Calculated properties

According to mBEEF, the (100) surface of SrO3 (Aea2) (8.8 Å film) has an electron affinity of 1.29 eV. According to r²SCAN, a (001) slab of monoclinic ZnAs2 (3.9 Å film) has an electron affinity of 4.60 eV. According to HSE06, the (010) surface of Rb2CaZn2Se4 (C2/m) (6.2 Å film) has an electron affinity of 2.68 eV. According to r²SCAN, a nanosheet of rhombohedral ZrBrCl (R3m) (2 layers) (remark: doubtful) has an electron affinity of 3.39 eV. According to PBEsol, a (11-20) slab of rhombohedral Ba2AuN (R3m) (7.9 Å film) has an electron affinity of 1.87 eV. At the HSE06 level, the (110) surface of AgBSe2 (I-42d) (4.0 Å film) shows an electron affinity of 3.39 eV. According to r²SCAN, the (101) surface of rutile SnO2 (P42/mnm) (8.0 Å film) has an electron affinity of 6.25 eV. In the lab, SnO2 (P42/mnm) shows an electron affinity of 4.5 eV. According to PBEsol, a (010) slab of monoclinic In2GaP2As (Cm) (10.2 Å film) has an electron affinity of 4.18 eV. According to PBEsol, the (10-11) surface of ilmenite-type ZnSnO3 (R-3) (13.1 Å film) has an electron affinity of 5.52 eV. According to HISS, a (11-20) slab of trigonal TlCdSbBr6 (P312) (14.3 Å film) has an electron affinity of 3.34 eV. According to HISS, a nanosheet of hexagonal MoTe2 (P6_3mc) (1 layer) has an electron affinity of 3.78 eV. In experiments on MoTe2 (P63/mmc), the electron affinity is 4.14 eV (film, 5.6 nm, UPS valence edge combined with the Tauc gap). At the HSE06 level, a (100) slab of tetragonal CsPb2F5 (I4/mmm) (11.8 Å film) (remark: doubtful: the cell's symmetry or starting geometry may have kept it from a lower structure) shows an electron affinity of 1.06 eV. According to HSE06, the (101) surface of BaIn2Te4 (P4/nbm) (5.4 Å film) has an electron affinity of 3.26 eV. At the LDA level, a nanosheet of monoclinic TeSe2 (C2/m) (1 layer) shows an electron affinity of 4.17 eV. At the HSEsol level, the (101) surface of Ra2TeH2 (I4/mmm) (4.2 Å film) shows an electron affinity of 1.02 eV. According to vdW-DF, V_{Cl}^× (next to 1 Mg and 2 Mn) in a sheet of Mg2MnCl6 (27-atom cell) (remark: doubtful) has an electron affinity of 4.06 eV. At the r2SCAN+D4 level, a (100) slab of orthorhombic Mg2ZnS2Se (Cmc2_1) (6.0 Å film) shows an electron affinity of 2.57 eV. At the SCAN+rVV10 level, a sheet of SiSe2 (P-4m2) (3 layers) shows an electron affinity of 3.73 eV. At the optB88-vdW level, a (100) slab of monoclinic In2GaAl2As5 (C2) (18.5 Å film) shows an electron affinity of 3.61 eV. At the HSEsol level, a (001) slab of tetragonal GdNbO4 (8.3 Å film) shows an electron affinity of 3.03 eV. At the WC level, a (11-20) slab of trigonal Ga3BN2P2 (P3m1) (8.3 Å film) shows an electron affinity of 4.28 eV. At the HISS level, a (11-20) slab of rhombohedral YScCSe (R3m) (7.1 Å film) shows an electron affinity of 2.34 eV. According to HISS, a (010) slab of monoclinic Sr5N2S2 (C2/m) (7.3 Å film) has an electron affinity of 1.88 eV. According to PBEsol, a (11-20) slab of rhombohedral ordered Cd0.25Zn0.75Te (R3m) (8.7 Å film) has an electron affinity of 3.52 eV. According to HSE06, a (100) slab of orthorhombic ordered Mg0.5Zn0.5S (Pmn2_1) (11.7 Å film) has an electron affinity of 2.90 eV. According to HSEsol, a (100) slab of tetragonal KLiZnTe2 (I-4m2) (17.3 Å film) has an electron affinity of 2.89 eV. At the r2SCAN+D3(BJ) level, a sheet of WMo2S6 (Cm) (4 layers) (remark: doubtful) shows an electron affinity of 4.55 eV. At the HSE06 level, a (11-20) slab of trigonal Rb2LiRhH6 (P-3m1) (8.9 Å film) shows an electron affinity of 1.82 eV. At the HSE06 level, a (11-20) slab of trigonal RbLiSnCl6 (P312) (9.7 Å film) shows an electron affinity of 4.75 eV. At the PBEsol+D3 level, a nanosheet of trigonal La2GeI2 (P-3m1) (3 layers) shows an electron affinity of 4.57 eV. According to HSE06, a (10-10) slab of rhombohedral K4ZnSb2 (R-3m) (5.1 Å film) has an electron affinity of 1.54 eV. According to vdW-DF2, a (100) slab of tetragonal BeZn3S4 (I-42m) (10.5 Å film) has an electron affinity of 5.49 eV.